First-principles data

Crystal & Space group & Case & Theory & Remark & Result & experimental value \\
\hline
Hf$_2$Zr$_2$TiCrN$_6$ & C2, no. 5 & - & rev-vdW-DF2 & not the ground state & electronic density of states near the Fermi level (within about 0.4 eV) 0.433 states/eV per atom; degree of spin polarisation around E$_F$ 11.08 %; maximum site-projected spin moment 2.264 Bohr magnetons & - \\
BaSrNi$_2$Si$_2$ (barium strontium nickel silicide) & P4mm, no. 99 & - & rev-vdW-DF2 & - & mean atomic volume 24 Å^3/atom & - \\
CuAgZnSnS4 & I-4 & - & PBEsol & without LO-TO splitting & maximum zone-center phonon frequency (no LO-TO splitting) 329 cm-1 & - \\
intermetallic RhSn$_2$ & I4/mcm, no. 140 & - & HSE06 & doubtful & electronic density of states near the Fermi level (within about 0.4 eV) 0.324 states/eV per atom & - \\
intermetallic Ca$_2$PdAu & Immm, no. 71 & - & r2SCAN & - & electronic density of states near the Fermi level (within about 0.4 eV) 0.435 states/eV per atom & - \\
CsLi$_2$Sb (cesium lithium antimonide) & Fm-3m, no. 225 & - & HSE12 & - & frequency of the lowest Γ-point optical mode (negative values denote imaginary frequencies) 69.47 cm-1 & - \\
intermetallic Ni$_4$Cu$_3$ & R3, no. 146 & on the lattice of Pt4Cu3 & PBEsol+SOC & - & net magnetic moment μ 0.3 Bohr magnetons per atom & - \\
Hf3Co6Al2In & Immm & - & MACE-MPA-0 (machine-learned potential) & - & isotropic aggregate V$_S$ 2.903 km s⁻¹; elastic-constant Debye temperature T$_D$ 399.5 K & - \\
BaFe$_2$Sb$_2$ (barium iron antimonide) & I4/mmm, no. 139 & - & PBEsol & not the ground state & electronic density of states near the Fermi level (within about 0.2 eV) 1.223 states/eV per atom; degree of spin polarisation around E$_F$ -48.96 %; maximum site-projected spin moment 2.186 Bohr magnetons & - \\
FeRhCoSi (iron rhodium cobalt silicide) & F-43m, no. 216 & -2% uniaxial strain along [001] & HSE06 & - & electronic density of states near the Fermi level (within about 0.2 eV) 0.128 states/eV per atom; degree of spin polarisation around E$_F$ 89.02 %; maximum site-projected spin moment 3.548 Bohr magnetons; strain energy 2.997 meV/atom; uniaxial stress (+ tensile, − compressive) -4.197 GPa & - \\
Pd$_3$Se$_2$ (palladium selenide) & R32, no. 155 & at 2.5 GPa & PBEsol & - & frequency of the lowest Γ-point optical mode (negative values denote imaginary frequencies) 125.0 cm-1 & - \\
In$_4$S$_2$TeSe$_3$ & P1, no. 1 & - & r2SCAN & - & one-third of the trace of the high-frequency dielectric tensor 6.545; n$_∞$ (orientational average) 2.558 & - \\
Ca$_2$BN$_2$H & R-3m, no. 166 & - & LDA & - & enthalpy of formation -1.3 eV per atom & - \\
Mn$_2$CoB$_2$ (manganese cobalt boride) & Cmmm, no. 65 & - & HSE06 & - & frequency of the lowest Γ-point optical mode (negative values denote imaginary frequencies) 209.9 cm-1 & - \\
W$_3$NbSi$_2$C$_6$ & P3m1, no. 156 & - & PBEsol+DMFT & - & maximum long-time d-shell magnetic moment in the paramagnetic phase 0.064 Bohr magnetons; highest instantaneous on-site magnetic moment of the d electrons 1.651 Bohr magnetons; quasiparticle mass enhancement factor m*/m$_b$ 1.018 & - \\
SrAgPtSi$_2$ (strontium silver platinum silicide) & I-4m2, no. 119 & - & HSE06 & - & enthalpy of formation -0.6 eV per atom & - \\
monoclinic ZrMo$_2$O$_8$ & C2/c, no. 15 & - & B1WC & - & computed lowest direct band-gap energy E$_{dir}$ 4.375 eV & - \\
intermetallic MgTiAuPt & F-43m, no. 216 & - & r2SCAN+SOC & - & mean atomic volume 16 Å^3/atom & - \\
BaMg$_2$O$_3$ (barium magnesium oxide) & Immm, no. 71 & at 12 GPa & PBEsol & without LO-TO splitting & maximum zone-center phonon frequency (no LO-TO splitting) 608 cm-1 & - \\
CaCdO$_2$ (calcium cadmium oxide) & R-3m, no. 166 & - & HSE06 & - & computed electronic band gap 3.4 eV & Cd0.5Ca0.5O (alloy, Fm-3m): optical gap = 2.83 eV \\
NbV$_2$B$_6$ (niobium vanadium boride) & P6/mmm, no. 191 & - & HSE06 & - & computed electronic band gap 0.0 eV & - \\
W$_3$Si$_4$ (tungsten silicide) & I4/mmm, no. 139 & +2.25% shear strain between [110] and [001] & r2SCAN & - & frequency of the lowest Γ-point optical mode (negative values denote imaginary frequencies) 130.5 cm-1 & - \\
Mg$_6$CdZnS$_8$ (magnesium cadmium zinc sulfide) & P4/mmm, no. 123 & - & MACE-MPA-0 (machine-learned potential) & - & B$_0$ 72 GPa & - \\
Cu$_2$SiSeTe$_2$ & Cmc2$_1$, no. 36 & - & r2SCAN & - & mean atomic volume 24 Å^3/atom & - \\
monoclinic ZnMoO$_4$ & - & -3% biaxial strain in the (100) plane & vdW-DF-cx & - & computed electronic band gap 2.3 eV & unstrained ZnMoO4 (wolframite, P2/c): band gap = 3.22 eV \\
SrSi2-type BaSi$_2$ & - & - & r2SCAN & - & isotropic aggregate V$_P$ 5.089 km s⁻¹; isotropic aggregate V$_S$ 3.035 km s⁻¹; elastic-constant Debye temperature T$_D$ 339.9 K & BaSi2 (Pnma): longitudinal speed of sound = 4.1 km/s (measured sound velocity), Debye temperature = 260 K \\
CaZn$_2$O$_3$ (calcium zinc oxide) & P31m, no. 157 & - & CAM-B3LYP & - & computed electronic band gap 6.2 eV & - \\
CuTl2PSe2 & I-4m2 & - & PET-OMat-S (machine-learned potential) & - & mean atomic volume 27 Å^3/atom & - \\
AgSiSb & R3m, no. 160 & - & PBEsol & doubtful: the gap is so narrow that the bands may be inverted & m$_h$* (harmonic average over directions) 0.208 m₀ & - \\
intermetallic SrMg$_4$Sc & F-43m, no. 216 & +1.6% uniaxial strain along [110] & r2SCAN & without LO-TO splitting & maximum zone-center phonon frequency (no LO-TO splitting) 318 cm-1 & - \\
intermetallic AuCuIn$_4$ & I422, no. 97 & - & LDA & - & electronic density of states near the Fermi level (within about 0.2 eV) 0.393 states/eV per atom & - \\
intermetallic Ti$_6$AgAl & P-6m2, no. 187 & - & HISS & - & computed electronic band gap 0.0 eV & - \\